Computed values

crystal & symmetry & case & functional & remark & result & measured \\
\hline
Ag2Au & P-3m1 & - & AM05 & doubtful: it includes the strain energy of another functional's geometry & ΔH$_f$ 0.0 eV per atom & - \\
Sn$_4$In$_2$CuAu & P3m1 & - & r2SCAN meta-GGA & - & ΔH$_f$ 0.0 eV per atom & - \\
ZnHg$_5$S$_4$TeSe & Pm & under 2 GPa pressure & Stillinger-Weber (force field) & - & cell volume per atom 25 Å3/atom & - \\
ZrIn$_2$Cl$_6$ & R$\bar{3}$ & - & rev-vdW-DF2 & - & computed minimum direct band gap 2.823 eV & - \\
monoclinic ZrO$_2$ & - & +3% shear deformation between [010] and [100] & DFT-LDA & - & computed minimum direct band gap 3.648 eV & unstrained ZrO2 (monoclinic, P21/c): smallest direct gap = 5.3 eV (electron energy loss spectroscopy) \\
Li2MoF6 & P312 & -1.5% biaxial strain in the (0001) plane & OFR2 & - & largest on-site spin moment 1.664 μB; energy difference ΔE with respect to the unstrained lattice -5.023 meV per atom; average in-plane normal stress (+ tensile, − compressive) -1.194 GPa & - \\
SnPb$_2$SiAs$_4$ & I$\bar{4}$2m & - & r2SCAN meta-GGA & - & computed bandgap energy 0.0 eV & - \\
Ni$_5$Pt$_3$Ge$_3$Si$_5$ & Cm & - & DFT-LDA & - & cell volume per atom 13 Å3/atom & - \\
AlIn$_2$P$_2$As & P3m1 & -0.8% (0001) biaxial strain & r2SCAN meta-GGA & - & average electron effective mass 0.10 m₀ & - \\
NiFe$_4$Mn$_5$ & P4/mmm & - & PET-OMat-S (machine-learned potential) & - & c$_{44}$ 114.8 GPa; isotropic Poisson ratio (VRH) 0.307; polycrystalline longitudinal sound velocity 5.716 km/s; speed of sound (shear waves, polycrystal) 3.017 km/s; Debye temperature Θ$_D$ from the average sound velocity 447.0 K & - \\
AlIn$_2$P$_3$ & Cm & - & mBJ & - & harmonic average of the effective mass of holes over crystal directions 0.373 m₀ & - \\
ZnSnSe$_2$ & P3m1 & under 2 GPa pressure & PET-OMAD-S+D3(BJ) (machine-learned potential) & - & cell volume per atom 24 Å3/atom & - \\
ZnSe & R3m & +1% (0001) biaxial strain & HSE06 hybrid DFT & - & cell volume per atom 23 Å3/atom & unstrained ZnSe (F-43m): volume = 22.55 Å³/atom (diffraction) \\
Co$_{15}$Fe$_4$Mn & P4/mmm & - & r2SCAN meta-GGA & - & magnetic moment per atom 2.1 μB/atom & - \\
SrGeSb$_2$O$_8$ & C2/m & - & MACE-MPA-0 (machine-learned potential) & - & ΔH$_f$ -1.8 eV per atom & - \\
PtV$_2$Nb$_2$ & Cm & - & DFT (PBEsol) & - & density of states within about 0.4 eV of the Fermi energy 1.131 states/eV per atom; energy per atom referenced to the P2/m atomic arrangement -17.12 meV per atom & - \\
Sr2ZrTiN4 & P4mm & - & PET-MAD-S 1.6 (machine-learned potential) & - & ΔH$_f$ -1.6 eV per atom & - \\
Eu$_4$GeSTe$_4$ & I4mm & - & r2SCAN meta-GGA & - & magnetic moment per atom 2.8 μB/atom & - \\
NbHf$_3$Se$_8$ & P$\bar{6}$m2 & - & HSE06+D3(BJ) & doubtful: it includes the strain energy of another functional's geometry & ΔH$_f$ -1.2 eV per atom & - \\
Fe3Cu5 & P2/m & - & HSE06 hybrid DFT & - & density of states within about 0.4 eV of the Fermi energy 0.317 states/eV per atom; largest on-site spin moment 3.369 μB & - \\
Cs3 Se4 Ta1 & I$\bar{4}$2m, tetragonal & - & GAM & - & average electron effective mass 0.74 m₀ & - \\
Ni$_5$PdPtFe & P4/mmm & - & PET-OMat-S (machine-learned potential) & - & arithmetic mean of the Voigt and Reuss shear moduli 83.28 GPa; Hill Young's modulus E$_H$ 218.2 GPa; c$_{11}$ 273.0 GPa; c$_{12}$ 151.0 GPa; c$_{13}$ 158.9 GPa; c$_{33}$ 239.7 GPa & - \\
ZrNiPdSi2 & I-4m2 & - & r2SCAN+rVV10 & - & ΔH$_f$ -0.8 eV per atom & - \\
AgCuSc$_2$O$_4$ & P$\bar{6}$m2 & - & DFT (PBEsol) & - & c$_{33}$ 372.0 GPa; c$_{44}$ 15.43 GPa; isotropic Poisson ratio (VRH) 0.363 & - \\